DFT results

Cu3S4Sb (P-43m), +1.2% strain applied along the [111] axis | r2SCAN (remark: without LO-TO splitting) | maximum zone-center phonon frequency (no LO-TO splitting) 302 cm⁻¹; vs expt.: Cu3S4Sb (I-42m): highest zone-centre phonon 344 cm⁻¹ (film, Raman)
GaRuZn (Pmmm) | LDA | DOS within ~0.2 eV of EF 0.454 states/eV per atom | Fermi velocity averaged over the Fermi surface 6.295 10⁵ m/s